Calculated properties

Task: estimate the DFT (PBEsol) result for Al2InN3 in No. 156.
Answer: single-crystal elastic constant C33 380.1 GPa, single-crystal elastic constant C44 68.63 GPa, isotropic Poisson ratio (VRH) 0.290, calculated Vickers hardness (empirical relation) 12.83 GPa, longitudinal acoustic velocity (polycrystalline average) 7.696 km/s and transverse elastic wave velocity in the polycrystal 4.188 km/s

Task: estimate the r2SCAN meta-GGA result for TiHf2CN2 in No. 164.
Answer: single-crystal elastic constant C33 497.8 GPa, single-crystal elastic constant C44 197.9 GPa, Drude ħω_p (rms average over x, y and z) 5.837 eV, free-carrier plasma energy in the ab plane 5.955 eV, c-axis Drude plasma frequency 5.596 eV and directionally averaged resistivity–mean free path product 9.815 10⁻¹⁶ Ω m²

When MoBaO4 (I41/a) at ambient pressure is measured, the Debye temperature is 295 K (calorimetric, relaxation calorimetry at very low temperatures).
Q: What does DFT (PBEsol) give for scheelite-type MoBaO4 (at 6 gigapascals)?
A: The single-crystal elastic constant C33 is 102.4 GPa, the single-crystal elastic constant C44 is 31.58 GPa, the isotropic Poisson ratio (VRH) is 0.360, the longitudinal acoustic velocity (polycrystalline average) is 4.800 km/s, the transverse elastic wave velocity in the polycrystal is 2.242 km/s and the θ_D from the mean sound velocity is 304.1 K.

Task: estimate the DFT (PBEsol) result for Pd2CaSi2 in No. 139.
Answer: single-crystal elastic constant C33 191.9 GPa, single-crystal elastic constant C44 55.30 GPa, isotropic Poisson ratio (VRH) 0.328, longitudinal acoustic velocity (polycrystalline average) 5.435 km/s, transverse elastic wave velocity in the polycrystal 2.751 km/s and θ_D from the mean sound velocity 356.5 K

Q: What does DFT (PBEsol) give for ZrSiC2 in No. 156?
A: The single-crystal elastic constant C33 is 226.8 GPa, the single-crystal elastic constant C44 is 32.61 GPa, the isotropic Poisson ratio (VRH) is 0.356, the longitudinal acoustic velocity (polycrystalline average) is 7.211 km/s, the transverse elastic wave velocity in the polycrystal is 3.412 km/s and the θ_D from the mean sound velocity is 484.1 K.

Measurements on unstrained BeO (P63mc) find a C33 of 491.6 GPa (single crystal, 300 K) and a longitudinal speed of sound of 11720 m/s, or 11.72 km/s (ceramic, 99.5% pure, density 2.86 g/cm3, acoustic microscopy pulse echo). Measurements on unstrained BeO (hexagonal, P63mc) find a Poisson's ratio of 0.26 (ceramic, 99.5% pure). Measurements on unstrained BeO (wurtzite, P63mc) find a C44 of 147.7 GPa (single crystal, 298 K, adiabatic).
Q: What does DFT (PBEsol) give for wurtzite BeO in P63mc (-1% biaxial strain in the (0001) plane)?
A: The single-crystal elastic constant C33 is 497.2 GPa, the single-crystal elastic constant C44 is 135.7 GPa, the strain-induced change in total energy is 2.619 meV/atom, the mean biaxial stress (tension positive) is -5.539 GPa, the isotropic Poisson ratio (VRH) is 0.224 and the longitudinal acoustic velocity (polycrystalline average) is 12.01 km/s.

Task: estimate the DFT (PBEsol) result for BiNaS2 in No. 166.
Answer: single-crystal elastic constant C33 60.00 GPa, single-crystal elastic constant C44 25.65 GPa, isotropic Poisson ratio (VRH) 0.250, longitudinal acoustic velocity (polycrystalline average) 3.891 km/s, transverse elastic wave velocity in the polycrystal 2.245 km/s and θ_D from the mean sound velocity 259.3 K

Q: What does DFT (PBEsol) give for IrWTa2 in No. 123?
A: The single-crystal elastic constant C33 is 433.8 GPa, the single-crystal elastic constant C44 is 99.28 GPa, the Drude ħω_p (rms average over x, y and z) is 5.131 eV, the free-carrier plasma energy in the ab plane is 5.176 eV, the c-axis Drude plasma frequency is 5.039 eV and the directionally averaged resistivity–mean free path product is 10.21 10⁻¹⁶ Ω m².

Task: estimate the DFT (PBEsol) result for Pd2SrSi2 in No. 139.
Answer: single-crystal elastic constant C33 153.2 GPa, single-crystal elastic constant C44 60.05 GPa, isotropic Poisson ratio (VRH) 0.300, longitudinal acoustic velocity (polycrystalline average) 5.037 km/s, transverse elastic wave velocity in the polycrystal 2.692 km/s and θ_D from the mean sound velocity 340.8 K

Task: estimate the DFT (PBEsol) result for BiNaSe2 in No. 166.
Answer: single-crystal elastic constant C33 50.08 GPa, single-crystal elastic constant C44 22.46 GPa, isotropic Poisson ratio (VRH) 0.254, longitudinal acoustic velocity (polycrystalline average) 3.309 km/s, transverse elastic wave velocity in the polycrystal 1.899 km/s and θ_D from the mean sound velocity 210.9 K

Task: estimate the DFT (PBEsol) result for cristobalite-type BPO4 in No. 82 (at 16 gigapascals).
Answer: single-crystal elastic constant C33 265.0 GPa, single-crystal elastic constant C44 115.9 GPa, isotropic Poisson ratio (VRH) 0.237, longitudinal acoustic velocity (polycrystalline average) 8.119 km/s, transverse elastic wave velocity in the polycrystal 4.765 km/s and θ_D from the mean sound velocity 766.3 K

Task: estimate the DFT (PBEsol) result for NbZr2TiN4 in P4/mmm.
Answer: single-crystal elastic constant C33 598.5 GPa, single-crystal elastic constant C44 132.8 GPa, isotropic Poisson ratio (VRH) 0.258, longitudinal acoustic velocity (polycrystalline average) 8.424 km/s, transverse elastic wave velocity in the polycrystal 4.813 km/s and θ_D from the mean sound velocity 717.9 K

Task: estimate the DFT (PBEsol) result for Rh2SrP2 in No. 139.
Answer: single-crystal elastic constant C33 98.15 GPa, single-crystal elastic constant C44 26.79 GPa, isotropic Poisson ratio (VRH) 0.303, longitudinal acoustic velocity (polycrystalline average) 4.820 km/s, transverse elastic wave velocity in the polycrystal 2.562 km/s and θ_D from the mean sound velocity 326.3 K

Q: What does r2SCAN meta-GGA give for W5Nb3 in R32?
A: The single-crystal elastic constant C33 is 317.1 GPa, the single-crystal elastic constant C44 is 116.4 GPa, the isotropic Poisson ratio (VRH) is 0.369, the longitudinal acoustic velocity (polycrystalline average) is 4.910 km/s, the transverse elastic wave velocity in the polycrystal is 2.238 km/s and the θ_D from the mean sound velocity is 292.8 K.

Task: estimate the DFT (PBEsol) result for CaAl2Si2-type Mg2BaAs2.
Answer: single-crystal elastic constant C33 91.36 GPa, single-crystal elastic constant C44 40.50 GPa, isotropic Poisson ratio (VRH) 0.213, longitudinal acoustic velocity (polycrystalline average) 4.757 km/s, transverse elastic wave velocity in the polycrystal 2.873 km/s and θ_D from the mean sound velocity 317.3 K

Task: estimate the DFT (PBEsol) result for Hf2VN3 in P-3m1 (remark: doubtful).
Answer: single-crystal elastic constant C33 468.4 GPa, single-crystal elastic constant C44 216.6 GPa, isotropic Poisson ratio (VRH) 0.254, longitudinal acoustic velocity (polycrystalline average) 6.604 km/s, transverse elastic wave velocity in the polycrystal 3.795 km/s and θ_D from the mean sound velocity 574.6 K

Q: What does DFT (PBEsol) give for AlBN2 in No. 115?
A: The single-crystal elastic constant C33 is 514.0 GPa, the single-crystal elastic constant C44 is 215.5 GPa, the isotropic Poisson ratio (VRH) is 0.225, the calculated Vickers hardness (empirical relation) is 27.15 GPa, the longitudinal acoustic velocity (polycrystalline average) is 12.23 km/s and the transverse elastic wave velocity in the polycrystal is 7.282 km/s.

Q: What does DFT (PBEsol) give for otavite (CdCO3)?
A: The single-crystal elastic constant C33 is 101.7 GPa, the single-crystal elastic constant C44 is 34.92 GPa, the isotropic Poisson ratio (VRH) is 0.347, the longitudinal acoustic velocity (polycrystalline average) is 5.485 km/s, the transverse elastic wave velocity in the polycrystal is 2.652 km/s and the θ_D from the mean sound velocity is 393.2 K.

Q: What does r2SCAN meta-GGA give for Al2CuIr in No. 123?
A: The single-crystal elastic constant C33 is 225.8 GPa, the single-crystal elastic constant C44 is 124.5 GPa, the isotropic Poisson ratio (VRH) is 0.289, the longitudinal acoustic velocity (polycrystalline average) is 5.585 km/s, the transverse elastic wave velocity in the polycrystal is 3.043 km/s and the θ_D from the mean sound velocity is 427.9 K.

Task: estimate the DFT (PBEsol) result for LiAsO3 in No. 167.
Answer: single-crystal elastic constant C33 76.95 GPa, single-crystal elastic constant C44 18.82 GPa, isotropic Poisson ratio (VRH) 0.268, longitudinal acoustic velocity (polycrystalline average) 4.490 km/s, transverse elastic wave velocity in the polycrystal 2.528 km/s and θ_D from the mean sound velocity 376.4 K

Q: What does DFT (PBEsol) give for Ni2LuSi2 in No. 139?
A: The single-crystal elastic constant C33 is 254.1 GPa, the single-crystal elastic constant C44 is 86.36 GPa, the isotropic Poisson ratio (VRH) is 0.295, the longitudinal acoustic velocity (polycrystalline average) is 5.529 km/s, the transverse elastic wave velocity in the polycrystal is 2.981 km/s and the θ_D from the mean sound velocity is 409.9 K.

Task: estimate the DFT (PBEsol) result for K4BeP2 in R-3m.
Answer: single-crystal elastic constant C33 48.39 GPa, single-crystal elastic constant C44 4.65 GPa, isotropic Poisson ratio (VRH) 0.300, longitudinal acoustic velocity (polycrystalline average) 4.229 km/s, transverse elastic wave velocity in the polycrystal 2.262 km/s and θ_D from the mean sound velocity 238.5 K

Task: estimate the DFT (PBEsol) result for InBN2 in No. 115 ((001) biaxial strain, ε = +0.5%).
Answer: single-crystal elastic constant C33 417.5 GPa, single-crystal elastic constant C44 118.9 GPa, strain-induced change in total energy 0.463 meV/atom, mean biaxial stress (tension positive) 1.739 GPa, isotropic Poisson ratio (VRH) 0.275 and longitudinal acoustic velocity (polycrystalline average) 7.549 km/s

Experiment gives BN (P63mc) a Knoop hardness of 3400 kgf/mm² (wurtzite), a longitudinal speed of sound of 16000 m/s, or 16 km/s (wurtzite, orientational average, inelastic X-ray scattering) and a transverse speed of sound of 11450 m/s (wurtzite, orientational average, inelastic X-ray scattering). Experiment gives BN (cubic, F-43m) a Poisson's ratio of 0.121 (298 K, isotropic aggregate average from single-crystal elastic constants).
Q: What does DFT (PBEsol) give for w-BN?
A: The single-crystal elastic constant C33 is 1053 GPa, the single-crystal elastic constant C44 is 334.2 GPa, the isotropic Poisson ratio (VRH) is 0.121, the calculated Vickers hardness (empirical relation) is 59.02 GPa, the longitudinal acoustic velocity (polycrystalline average) is 16.09 km/s and the transverse elastic wave velocity in the polycrystal is 10.56 km/s.

Task: estimate the DFT (PBEsol) result for CsO3Br in No. 160.
Answer: single-crystal elastic constant C33 25.40 GPa, single-crystal elastic constant C44 10.22 GPa, isotropic Poisson ratio (VRH) 0.255, longitudinal acoustic velocity (polycrystalline average) 2.702 km/s, transverse elastic wave velocity in the polycrystal 1.549 km/s and θ_D from the mean sound velocity 189.9 K

Task: estimate the DFT (PBEsol) result for AlAgS2 in No. 156 (uniaxially strained by +0.75% along [0001]).
Answer: single-crystal elastic constant C33 193.3 GPa, single-crystal elastic constant C44 25.00 GPa, strain-induced change in total energy 0.487 meV/atom, uniaxial stress (tension positive) 1.202 GPa, isotropic Poisson ratio (VRH) 0.314 and longitudinal acoustic velocity (polycrystalline average) 5.412 km/s

Task: estimate the DFT (PBEsol) result for Ca2AsI in No. 166.
Answer: single-crystal elastic constant C33 51.76 GPa, single-crystal elastic constant C44 19.38 GPa, Γ-point frequency of the computational cell's topmost phonon branch 230.8 cm-1, isotropic Poisson ratio (VRH) 0.242, longitudinal acoustic velocity (polycrystalline average) 3.978 km/s and transverse elastic wave velocity in the polycrystal 2.320 km/s

Q: What does DFT (PBEsol) give for IrCu in No. 187?
A: The single-crystal elastic constant C33 is 398.3 GPa, the single-crystal elastic constant C44 is 62.78 GPa, the isotropic Poisson ratio (VRH) is 0.336, the longitudinal acoustic velocity (polycrystalline average) is 4.943 km/s, the transverse elastic wave velocity in the polycrystal is 2.454 km/s and the θ_D from the mean sound velocity is 348.4 K.

Q: What does DFT (PBEsol) give for ZnGeN2 in No. 166 ((0001) biaxial strain, ε = +0.5%)?
A: The single-crystal elastic constant C33 is 412.3 GPa, the single-crystal elastic constant C44 is 52.63 GPa, the strain-induced change in total energy is 0.562 meV/atom, the mean biaxial stress (tension positive) is 2.610 GPa, the isotropic Poisson ratio (VRH) is 0.297 and the longitudinal acoustic velocity (polycrystalline average) is 6.856 km/s.

Q: What does DFT-LDA give for LiRbO in No. 129?
A: The single-crystal elastic constant C33 is 21.95 GPa, the single-crystal elastic constant C44 is 17.57 GPa, the isotropic Poisson ratio (VRH) is 0.187, the longitudinal acoustic velocity (polycrystalline average) is 3.714 km/s, the transverse elastic wave velocity in the polycrystal is 2.304 km/s and the θ_D from the mean sound velocity is 312.3 K.

Task: estimate the r2SCAN meta-GGA result for AgCuIrRu in No. 99.
Answer: single-crystal elastic constant C33 236.6 GPa, single-crystal elastic constant C44 102.0 GPa, Drude ħω_p (rms average over x, y and z) 4.957 eV, free-carrier plasma energy in the ab plane 5.442 eV, c-axis Drude plasma frequency 3.804 eV and directionally averaged resistivity–mean free path product 10.27 10⁻¹⁶ Ω m²

Q: What does DFT (PBEsol) give for WTa2CN2 in No. 187?
A: The single-crystal elastic constant C33 is 769.6 GPa, the single-crystal elastic constant C44 is 230.6 GPa, the Drude ħω_p (rms average over x, y and z) is 2.345 eV, the free-carrier plasma energy in the ab plane is 2.814 eV, the c-axis Drude plasma frequency is 0.812 eV and the directionally averaged resistivity–mean free path product is 26.00 10⁻¹⁶ Ω m².